| Formula | Space group | System | Method | Remark | Result | experiment |
|---|---|---|---|---|---|---|
| rock-salt CsF | Fm-3m | - | B3LYP | - | computed E_gap 7.6 eV | band gap 9.8 eV (single crystal, direct) |
| Al5P3As2 | Imm2 | - | PBE+D3(BJ) | doubtful: it includes the strain energy of another functional's geometry | formation enthalpy -0.5 eV atom⁻¹ | - |
| dhcp aluminum | - | - | LDA | - | mean atomic volume 16 Å³ per atom | Al (Fm-3m): volume 16.60 Å³/atom (diffraction) |
| tetragonal yttrium nickel borocarbide (YNi₂B₂C) | I4/mmm, No. 139 | (100)-oriented surface, 3.5 Å thick film | PET-OMat-S (machine-learned potential) | - | surface energy σ 2.0 J m-2 | - |
| trigonal hafnium titanium niobium nitride (HfTi₂NbN₄) | P3m1, No. 156 | molybdenum substituting for titanium (site 1 of 2), substituted fraction x = 1/8 | PBEsol | doubtful: it includes the strain energy of another functional's geometry | substitution energy E_sub 2.7 eV | - |
| orthorhombic dinickel germanide (Ni₂Ge) | Pnma, No. 62 | (010)-oriented surface, 5.7 Å thick film | PET-OMat-S (machine-learned potential) | - | surface energy σ 1.6 J m-2 | - |
| orthorhombic Ta₂VW₃ intermetallic | Cmmm, No. 65 | - | PBE | - | computed E_gap 0.0 eV | - |
| monoclinic Pb₆S₅Se | P2/m, No. 10 | neutral sulfur vacancy (site 3 of 3), relative to the pure elements, supercell of 24 atoms | PBEsol | - | formation energy E_f 2.2 eV | - |
| trigonal manganese palladium telluride (MnPdTe₂) | P3̄m1, No. 164 | (112̄0)-oriented surface, 6.2 Å thick film | MACE-MPA-0 (machine-learned potential) | - | surface energy σ 0.3 J m-2 | - |
| monoclinic yttrium pyrosilicate (Y₂Si₂O₇) | P2₁/m, No. 11 | indium substituting for silicon (site 2 of 2), substituted fraction x = 1/8 | PBEsol | - | net spin magnetisation per cell 1 μB; largest single-site spin moment (m_max) 0.106 μB | - |
| matlockite-type BaFCl | P4/nmm, No. 129 | (100)-oriented surface, 11.1 Å thick film | rev-vdW-DF2 | - | conduction band minimum below the vacuum level 1.6 eV | - |
| CsSbWO6 | Imma | - | PBE | doubtful: it includes the strain energy of another functional's geometry | formation enthalpy -1.9 eV atom⁻¹ | - |
| ω-titanium | - | (0001)-oriented surface, 10.4 Å thick film | MACE-MPA-0 (machine-learned potential) | - | surface energy σ 2.4 J m-2 | Ti (phase not stated): mean surface energy 1.7 J/m² (high temperature, printed temperature unit doubtful) |
| MnP-type nickel monosilicide | - | - | PW91 | doubtful: it includes the strain energy of another functional's geometry | formation enthalpy -0.5 eV atom⁻¹ | formation enthalpy -83.9 kJ/mol (298 K) |
| trigonal CuAl₃ intermetallic | P3̄m1, No. 164 | (101̄0)-oriented surface, 9.7 Å thick film | PBEsol | - | electron work function 4.1 eV | - |
| trigonal cobalt(II) chloride (CoCl₂) | P3̄m1, No. 164 | 2D form, 1-layer | TPSS | - | largest single-site spin moment (m_max) 2.544 μB | - |
| trigonal gallium vanadium germanide (GaVGe₂) | P3m1, No. 156 | (112̄0)-oriented surface, 6.2 Å thick film | PBEsol | doubtful: the cell's symmetry or starting geometry may have kept it from a lower structure | ⟨d_NN⟩ 2.498 Å; film thickness measured between the outermost atomic centers 4.872 Å; separation of the closest pair of atoms 2.437 Å | - |
| rhombohedral hafnium niobium carbide (HfNbC₂) | R3̄m, No. 166 | (101̄0)-oriented surface, 4.6 Å thick film | PET-OMAD-S (machine-learned potential) | - | surface energy σ 4.0 J m-2 | - |
| orthorhombic Ru₄IrCu₃Al₆ intermetallic | Amm2, No. 38 | tin substituting for aluminum (site 2 of 6), 16.7% Sn-doped | optB88-vdW | - | density of states N(E) averaged over approximately E_F ± 0.4 eV 0.529 states/eV per atom | - |
| body-centered tetragonal zinc(II) oxide | - | neutral oxygen vacancy, 32 atoms/cell | PBE | - | mean outward displacement of first-shell atoms from the defect site -0.175 Å; maximum atomic displacement in the host lattice 0.217 Å | - |
| SnSi4C3Ge2 | Cm | - | LDA | - | cell length a 5.975 Å; b lattice parameter 3.449 Å; lattice constant c 14.63 Å | - |
| TiAl₂ intermetallic | - | (010) surface slab, ca. 12 Å thick, outermost aluminum exchanged for cobalt | PBE | - | electron work function 3.2 eV | - |
| rhombohedral ordered Sr₀.₅Ca₀.₅Br₂ | R3̄m, No. 166 | - | PBE | - | cell length a 5.185 Å; lattice constant c 25.16 Å; ρ 3.803 g/cm^3; ⟨d_NN⟩ 3.118 Å; separation of the closest pair of atoms 3.072 Å | - |
| phenacite-type germanium(IV) nitride | - | (0001)-oriented surface, 4.7 Å thick film | HSE06 | - | ionisation energy 6.8 eV | - |
| tetragonal tantalum arsenide (TaAs) | I4₁md, No. 109 | (100)-oriented surface, 6.9 Å thick film | PBE | doubtful: it includes the strain energy of another functional's geometry | surface energy σ 2.2 J m-2 | - |
| hexagonal tantalum lead selenide (TaPbSe₂) | P6̄m2, No. 187 | (112̄0)-oriented surface, 8.5 Å thick film | PW91 | - | electron work function 4.2 eV | - |
| rhombohedral Mg₂TiGeO₆ | R3, No. 146 | - | r2SCANh | - | computed E_gap 4.5 eV | - |
| hexagonal titanium monocarbide (TiC) | P6₃/mmc, No. 194 | (101̄0)-oriented surface, 9.3 Å thick film | vdW-DF-cx | - | electron work function 3.5 eV | TiC (Fm-3m): work function 3.35 eV (apparent (Richardson) work function, thermionic emission) |
| monoclinic ordered Si₀.₅Ge₂.₅N₄ | Pm, No. 6 | neutral germanium vacancy (site 1 of 5), 28 atoms/cell | PBE+D3(BJ) | - | net spin magnetisation per cell 4 μB; largest single-site spin moment (m_max) 0.609 μB | - |
| monoclinic ordered NiCl₁.₅Br₀.₅ | C2/m, No. 12 | - | PBE | doubtful | effective mass of electrons 1.32 m_0 | - |
| magnesium aluminum oxide spinel | Fd3̄m, No. 227 | - | r2SCAN+D3(BJ)-ATM | - | computed E_gap 6.3 eV | - |
| orthorhombic silicon disulfide | - | - | LDA | - | computed max. energy gap near E_F 2.543 eV; computed occupied-unoccupied gap 2.543 eV | - |